Simulation summary

compound & symmetry & case & theory & result & measured \\
\hline
In3Ga2P2Sb3 & R3m & - & DFT-PBEsol & isotropic shear modulus μ (Hill approximation) 22.66 GPa; E$_{VRH}$ 59.12 GPa; C$_{11}$ 78.11 GPa; C$_{12}$ 35.48 GPa; C$_{13}$ 30.70 GPa; C$_{33}$ 105.2 GPa & - \\
Al$_3$GaInN$_5$ & R3m & +3% equibiaxial strain in (0001), other strain components zero & DFT-HSE06 & theoretical smallest direct gap 2.393 eV & - \\
GaIr$_2$Y$_2$ & Immm & - & vdW-DF3-opt1 & ΔH$_f$ -0.90 eV/atom & - \\
Ag$_2$GeO$_3$ & P2$_1$2$_1$2$_1$ & - & DFT-r2SCAN & average volume per atom 14.3 Å3/atom & - \\
AlCuTe$_2$ & R3m & uniaxially strained by +1.5% along [1-100] & DFT-r2SCAN & average volume per atom 27.7 Å3/atom & - \\
Mn$_6$CrVNb$_4$ & I4/mmm & - & MS2 & mean density of states in a window of roughly ±0.4 eV centred on E$_F$ 0.635 states/eV per atom & - \\
Mo$_2$ZrC & Cmmm & - & r²SCAN+SOC & average volume per atom 15.0 Å3/atom & - \\
YKS$_2$ & R-3m & - & PET-OMat-S (machine-learned potential) & average volume per atom 26.2 Å3/atom & volume 25.54 Å³/atom (293 K, diffraction) \\